Simulation summary

We ran r2SCAN+rVV10 on orthorhombic BaLaNiPd (#59) and found that its net magnetic moment μ is 0.00 μB per atom. When rhombohedral CuNbO3 (#161) is calculated with HSE, the calculated min. direct gap is 1.84 eV. Experimentally, CuNbO3 (C2/m) has a smallest direct gap of 2.09 eV (powder, diffuse reflectance). We ran r2SCAN+rVV10 on PbTiO4 (Cmm2) and found that its formation energy per atom is -2.15 eV atom⁻¹. We ran r²SCAN on the (010) face of monoclinic AlFe (#11) and found that its work function φ is 4.57 eV. We ran r²SCAN on the (10-10) face of hexagonal LaO3Sc (#194) and found that its ionization potential (IP) is 5.43 eV. We ran r²SCAN on the (10-1) face of monoclinic MoN6Zr5 (#12) (remark: on (10−1), O next to Zr, H to N) and found that its r²SCAN co-adsorption energy of adjacent H2O fragments is -1.31 eV. When the (116) face of tetragonal Pd7Tl (#123) is calculated with r²SCAN (remark: on the Pd side of (116), next to Pd), the dissociative adsorption barrier of gas-phase H2O (r2SCAN) is 0.30 eV, the r2SCAN activation energy for dissociation of adsorbed H2O is 0.81 eV, the ETS for H2O dissociation in r2SCAN is 0.3 eV and the r²SCAN co-adsorption energy of adjacent H2O fragments is -0.81 eV. We ran r²SCAN on monoclinic Al22Mg2Na2NiO41Ti2 (#12) and found that its modulus of elasticity in shear is 94 GPa and its modulus of elasticity in tension is 238 GPa. When L12 Al3Y (#221) is calculated with r²SCAN, the net magnetic moment μ is 0.00 μB per atom. We ran r2SCAN+rVV10 on trigonal CuPt2 (#164) and found that its formation energy per atom is -0.12 eV atom⁻¹. We ran r2SCAN+U on paramontroseite O2V and found that its largest site-resolved magnetic moment is 0.80 μ_B, its spontaneous magnetization is 0.36 T and its ferromagnetic stabilization energy relative to the lowest competing magnetic order is 8 meV per magnetic atom. When orthorhombic Cu2GeS2Se (#44) is calculated with the study of doping limits (r2SCAN, against HSE06's band edges), the n-type doping limit below the conduction band minimum is -0.11 eV and the p-type Fermi-level pinning energy above the valence-band maximum is -1.01 eV. We ran r²SCAN on orthorhombic La2NaPd3 (#63) and found that its K0 is 47 GPa. When orthorhombic Nb3Ta4Te14 (#40) is calculated with r2SCAN+rVV10, the formation energy per atom is -0.45 eV atom⁻¹. We ran r2SCAN+rVV10 on SnGe6Si (I-4) and found that its mass per unit volume is 5.14 g/cm^3, its energy above the convex hull of competing phases is 32 meV per atom and its energy of cohesion is 4.05 eV atom⁻¹. We ran r²SCAN on orthorhombic BMnPt (#63) and found that its mass per unit volume is 12.47 g/cm^3, its energy above the convex hull of competing phases is 110 meV per atom, its energy of cohesion is 5.44 eV atom⁻¹ and its density of states at the Fermi level is 0.36 per eV per atom. When pyrochlore Y2Ti2O7 (Fd-3m) is calculated with r²SCAN, the net magnetic moment μ is 0.00 μB per atom. When triclinic H8Si9C4O15F6 (#1) is calculated with an optimally tuned hybrid, the calculated band gap Eg is 8.16 eV. We ran r²SCAN on tetragonal Fe8Li4Mo (#87) and found that its formation energy per atom is 0.26 eV atom⁻¹. When tetragonal Ca15O16Zn (#141) is calculated with r2SCAN0, the mass per unit volume is 3.87 g/cm^3. When the (101) face of monoclinic CdGeIn3N5 (#4) is calculated with r²SCAN, the specific surface energy is 1.38 J/m². When Co8Ir15Zn9 (P3m1) is calculated with r²SCAN (remark: the magnetic order is undecided), the largest site-resolved magnetic moment is 2.16 μ_B, the spontaneous magnetization is 0.00 T, the absolute DOS spin polarization at EF is 0.00 % and the ferromagnetic stabilization energy relative to the lowest competing magnetic order is -1 meV per magnetic atom. We ran r2SCAN+U on monoclinic As16Co7IrO48 (#12) (remark: the magnetic order is undecided) and found that its largest site-resolved magnetic moment is 2.67 μ_B, its spontaneous magnetization is 0.03 T and its ferromagnetic stabilization energy relative to the lowest competing magnetic order is -8 meV per magnetic atom. When the (310) face of orthorhombic Li3Nb2O6V (#63) is calculated with r²SCAN, the specific surface energy is 1.83 J/m². We ran r²SCAN on the (310) face of tetragonal HfPZr2 (#86) and found that its specific surface energy is 1.96 J/m². When interstitial H in InAl3N4 (Pmn21) is calculated with r²SCAN, the change in cell volume induced by one extra hydrogen atom is 8.4 Å³ and the M_tot(host cell + one H atom) − M_tot(host cell) is 0.97 μ_B. We ran r²SCAN on trigonal C2N4O6SeY6 (#164) and found that its modulus of elasticity in shear is 31 GPa and its modulus of elasticity in tension is 87 GPa. When tetragonal ordered Hg0.6Zn0.4BeTe2 (#82) is calculated with r²SCAN, the mass per unit volume is 6.30 g/cm^3, the energy above the convex hull of competing phases is 20 meV per atom and the energy of cohesion is 2.69 eV atom⁻¹. When MgWN2 (R3m) is calculated with r2SCAN+rVV10, the volume is 9.7 Å3/atom. When the (201) face of tetragonal B2Fe3 (#127) (slab: large) is calculated with r²SCAN, the energy of oxygen adsorption with the regularized-restored SCAN (r²SCAN) functional is -1.13 eV. When orthorhombic Ba2F2PdS2 (#63) is calculated with r2SCAN+rVV10, the volume is 22.7 Å3/atom. We ran r2SCAN+D4 on rhombohedral O8Pr7Te2 (#166) and found that its modulus of elasticity in shear is 43 GPa and its modulus of elasticity in tension is 115 GPa.